{"compound": "antiperovskite Sr3NSb", "space_group": "#221", "system": "under biaxial strain of +1.6% in the (111) plane", "method": "DFT (PBEsol)", "average volume per atom [Å³ per atom]": 27.7}
{"compound": "PbBa3Se4", "space_group": "#221", "method": "DFT (PBE)", "average volume per atom [Å³ per atom]": 35.3}
{"compound": "AgSr", "space_group": "#123", "method": "PET-OMAD-S (machine-learned potential)", "average volume per atom [Å³ per atom]": 28.4, "experiment": "AgSr (Pnma): volume = 31.64 Å³/atom (diffraction)"}
{"compound": "wurtzite MgS", "space_group": "#186", "method": "PET-OMAD-S (machine-learned potential)", "average volume per atom [Å³ per atom]": 22.5, "experiment": "MgS (Fm-3m): volume = 17.61 Å³/atom (diffraction)"}
{"compound": "D022-Ga3Ti", "method": "PET-OMat-S (machine-learned potential)", "average volume per atom [Å³ per atom]": 15.9, "experiment": "volume = 15.67 Å³/atom (diffraction)"}
{"compound": "Al4Ni3Co", "space_group": "#229", "method": "DFT (PBEsol)", "average volume per atom [Å³ per atom]": 11.6}
{"compound": "1T-PdTe2", "system": "-1.5% uniaxial deformation along [11-20]", "method": "DFT (PBE)", "average volume per atom [Å³ per atom]": 25.2, "experiment": "unstrained PdTe2 (P-3m1): volume = 23.90 Å³/atom (113 K, diffraction)"}
{"compound": "Nb3Au", "space_group": "Pm-3n", "method": "DFT (PBEsol)", "average volume per atom [Å³ per atom]": 17.3, "experiment": "volume = 17.73 Å³/atom (diffraction)"}
{"compound": "AgBiTe2", "space_group": "R-3m", "method": "DFT (PBEsol)", "average volume per atom [Å³ per atom]": 28.1, "experiment": "AgBiTe2 (P-3m1): volume = 29.89 Å³/atom (diffraction)"}
{"compound": "cubic perovskite Rh3ScB", "method": "r2SCAN meta-GGA", "average volume per atom [Å³ per atom]": 13.8, "experiment": "volume = 13.56 Å³/atom (diffraction)"}
{"compound": "ZnMg3O4", "space_group": "#123", "system": "under biaxial strain of -1.6% in the (001) plane", "method": "rigid-ion Morse (force field)", "average volume per atom [Å³ per atom]": 9.2}
{"compound": "Nb", "method": "DFT (PBEsol)", "average volume per atom [Å³ per atom]": 17.5, "experiment": "volume = 18.07 Å³/atom (diffraction)"}
{"compound": "AgTi", "space_group": "#129", "method": "r2SCAN meta-GGA", "average volume per atom [Å³ per atom]": 16.8, "experiment": "AgTi (P4/mmm): volume = 17.17 Å³/atom (diffraction)"}
{"compound": "AlAgS2", "space_group": "#156", "system": "+1.5% uniaxial deformation along [0001]", "method": "DFT (PBE)", "average volume per atom [Å³ per atom]": 18.8, "experiment": "unstrained AlAgS2 (P3m1): volume = 18.14 Å³/atom (diffraction)"}
{"compound": "ZrY3B8", "space_group": "#191", "method": "DFT (PBE)", "average volume per atom [Å³ per atom]": 11.6}
{"compound": "Sr3Ag", "space_group": "Pm-3m", "method": "DFT (PBE)", "average volume per atom [Å³ per atom]": 40.9}